We ran r2SCAN0 on rhombohedral magnesium silver chloride MgAgCl₃ (R3̄, rhombohedral) (+3% biaxial strain in the (0001) plane) and found that its theoretical VBM–CBM gap is 5.7 eV. We ran r2SCAN+D3(BJ)-ATM on orthorhombic potassium mercury indium selenide KHg₂InSe₄ (I222, orthorhombic) and found that its lowest Γ-point phonon frequency excluding acoustic modes (imaginary reported as negative) is 38.28 cm⁻¹, its average high-frequency dielectric constant is 6.057 and its n_∞ (orientational average) is 2.461. We ran rVV10 on rhombohedral Hf₃S₂SeTe₃ (R3, rhombohedral) (-3% biaxial strain in the (0001) plane, other dimensions held) (remark: without LO-TO splitting) and found that its highest Γ-point phonon frequency is 285 cm⁻¹. When trigonal InAl₂NAs₂ (P3m1, trigonal) (+3% biaxial strain in the (0001) plane, other dimensions held) is calculated with SCAN0, the theoretical VBM–CBM gap is 0.9 eV. When Au4CuSn3 (Pmm2) is calculated with DFT (r2SCAN), the N(E) within ~0.2 eV of E_F is 0.335 states/eV per atom. We ran hybrid DFT (HSE06) on monoclinic Pt-Au compound Pt₄Au (C2/m, monoclinic) (remark: without LO-TO splitting) and found that its highest Γ-point phonon frequency is 178 cm⁻¹. When monoclinic K₂S₂O₅ (P2₁/m, monoclinic) (-2.25% biaxial strain in the (001) plane) is calculated with SOGGA (remark: without LO-TO splitting), the highest Γ-point phonon frequency is 1141 cm⁻¹. When orthorhombic Hg₄SSe₃ (Pmmm, orthorhombic) is calculated with DFT-PBEsol, the formation energy per atom is -0.1 eV per atom. We ran MACE-MPA-0 (machine-learned potential) on orthorhombic Ti-Mg compound Ti₃Mg₅ (Pmmm, orthorhombic) (on the lattice of Ti3In5) (remark: without LO-TO splitting) and found that its highest Γ-point phonon frequency is 269 cm⁻¹. When MoSi2-type Au₂Al (+2% biaxial strain in the (110) plane) is calculated with EAM (force field), the volume per atom is 18 Å^3/atom. When WC-type niobium nitride (at 2.5 GPa) is calculated with DFT (LDA), the N(E) within ~0.2 eV of E_F is 0.129 states/eV per atom. We ran hybrid DFT (HSE06) on trigonal Ga₃AlP₂Sb₂ (P3m1, trigonal) and found that its lowest Γ-point phonon frequency excluding acoustic modes (imaginary reported as negative) is 44.04 cm⁻¹. We ran M06-SX on hexagonal RbSrCO₃F (P6̄m2, hexagonal) (+2% biaxial strain in the (10-10) plane) and found that its theoretical minimum vertical band gap is 6.096 eV. When tetragonal tin germanide Sn₃Ge₅ (P4̄m2, tetragonal) (+0.75% biaxial strain in the (110) plane) is calculated with DFT (r2SCAN), the volume per atom is 28 Å^3/atom. When beta-PdCu (at 8 GPa) is calculated with MS-B86bl, the volume per atom is 13 Å^3/atom. Experimentally, PdCu (Pm-3m) at ambient pressure has a volume of 13.34 Å³/atom (diffraction). We ran SG4 on orthorhombic La-Sn compound LaSn (Cmcm, orthorhombic) and found that its N(E) within ~0.2 eV of E_F is 0.797 states/eV per atom and its mean Fermi speed is 3.350 10⁵ m/s.